Computed values

| compound | space group | system | method | remark | result | expt. |
|---|---|---|---|---|---|---|
| KOsF6 | R-3 | - | HSE06 | - | lowest optical phonon frequency at Γ (imaginary shown as negative) 23.58 cm-1 | - |
| Ca4Ru3IrGa2Si2 | Fmm2 | - | r2SCAN | - | theoretical Eg 0.00 eV | - |
| Sc4SnB2Se | P-6m2 | - | r2SCAN | - | mass density 4.424 g cm⁻³; nearest-neighbor distance averaged over all atoms 2.573 angstrom; lattice parameter a 3.490 angstrom; c-axis length 14.21 angstrom; mean bond length between the B site and its 6 nearest neighbours 2.445 angstrom | - |
| tetragonal ScTiZr6Cu4 | I4mm, No. 107 | (001) plane strained biaxially by +1.2% | PBEsol | - | volume 18.3 A^3/atom | - |
| TaNbNi2 | P4/mmm | - | TPSS | doubtful | mean Fermi speed 4.267 10⁵ m/s | - |
| tetragonal ordered In0.5Al0.5As0.5P0.5 | P-4m2, No. 115 | - | HSE06 | - | theoretical minimum vertical band gap 1.776 eV | - |
| monoclinic ordered K0.5Na0.5InBr2 | P2/m, No. 10 | - | PBEsol | - | CBM effective mass 0.37 m_e | - |
| hexagonal NiCu | P-6m2, No. 187 | - | LDA | - | DOS within ~0.2 eV of EF 0.880 states/eV per atom; mean Fermi speed 3.355 10⁵ m/s | - |
| trigonal MgS | P3m1, No. 156 | - | PBEsol | - | lowest optical phonon frequency at Γ (imaginary shown as negative) 45.14 cm-1; mean clamped-ion dielectric constant 4.141; mean long-wavelength refractive index 2.035; linear birefringence (e-ray index minus o-ray index) 0.018 | MgS (Fm-3m): refractive index = 2.271 (at 589 nm, 298 K); MgS (rock-salt, Fm-3m): electronic permittivity = 5.11 |
| cubic WCo2 | Fd-3m, No. 227 | same cell size and shape as TaCo2 | PBEsol+DMFT | - | maximum PM-phase persistent d-shell moment 0.387 μ_B; largest instantaneous d-shell magnetic moment 1.538 μ_B; quasiparticle mass enhancement 1.485 | - |
| orthorhombic VZn3 | Cmcm, No. 63 | - | r2SCAN | - | volume 14.0 A^3/atom | VZn3 (Pm-3m): volume = 14.24 Å³/atom (diffraction) |
| Ag2CdSiS3Te | Cm | - | HSE06 | - | volume 24.5 A^3/atom | - |
| W3Ir5 | Amm2 | on the lattice of V3Ir5 | r2SCAN | - | lowest optical phonon frequency at Γ (imaginary shown as negative) 117.6 cm-1 | - |
| Ca4Se2BrCl3 | Cm | - | r2SCAN+SOC | - | E_f -2.52 eV per atom | - |
| tetragonal Ga2Te5 | I4/m, No. 87 | - | AM05 | - | theoretical Eg 0.89 eV | Ga2Te5 (I4/m): smallest direct gap = 1.36 eV (film, optical absorption corrected for scattering) |
| rhombohedral Sr2InRh3O8 | R3m, No. 160 | - | HSE06 | - | E_f -1.60 eV per atom | - |